With DFT-PBEsol, we obtain for Ag2NiSn [Pm, monoclinic] a density of states within about 0.2 eV of the Fermi level of 0.403 states/eV per atom.
With PET-OMat-S (machine-learned potential), we obtain for InPtSn [P4/mmm, tetragonal] a volume of 23 Å³/atom.
Calculations on MgNi2Sn [Fm-3m, cubic] with DFT-PBE yield a density of states within about 0.2 eV of the Fermi level of 0.514 states/eV per atom, a mean Fermi velocity of 6.397 10⁵ m/s, a Drude plasma energy (mean over directions) of 6.319 eV and a resistivity times mean free path, ρλ (mean over directions) of 8.348 10⁻¹⁶ Ω m².
With DFT (r2SCAN), we obtain for 2H-AlN a computed band gap of 4.6 eV. When AlN (P63mc) is measured, the band gap is 6.2 eV (adamantine, 300 K).
Calculations on 2H-CuO2Sc (-1% (0001) biaxial strain) with DFT-PBE yield a volume of 13 Å³/atom. Experimentally, unstrained CuO2Sc (P63/mmc) has a volume of 12.79 Å³/atom (300 K, diffraction).
Calculations on CrO9Re2 [P4/mmm, tetragonal] (cell parameters taken from WRe2O9) with SCAN (remark: doubtful) yield a computed band gap of 0.0 eV.
With DFT (r2SCAN), we obtain for HfN2Zr [P4/mmm, tetragonal] (under uniaxial strain of -2% in the [100] direction) a volume of 12 Å³/atom.
With DFT-PBE, we obtain for Hf4Ta3 [Imm2, orthorhombic] a volume of 21 Å³/atom.
Calculations on scheelite-type O4PbW with DFT-PBE (remark: doubtful: it includes the strain energy of another functional's geometry) yield a formation energy of -1.9 eV/atom. As measured, O4PbW (I41/a) has a formation enthalpy of -1.938 eV/atom (stolzite).
With PET-OMAD-S+D3(BJ) (machine-learned potential), we obtain for MoS2Te2W [P-6m2, hexagonal] (under uniaxial strain of -1% in the [0001] direction) a lowest optical phonon at the zone centre (negative if imaginary) of 40.19 cm⁻¹.
Calculations on D03 Fe3Si with DFT-PBEsol yield a density of 7.573 g/cm³, a mean distance to the nearest neighbour of 2.406 Å, a lattice constant a of 5.557 Å and a mean distance from the Si site to its 8 nearest neighbours of 2.406 Å. Measurements on it find a density of 7.191 g/cm³ (single crystal, 293 K) and a = 5.64 Å.
With PBE0, we obtain for GeSeSnTe [P4mm, tetragonal] (remark: doubtful: the step to a band edge, which was taken from another method's bands, may not hold here) a computed smallest direct gap of 0.913 eV.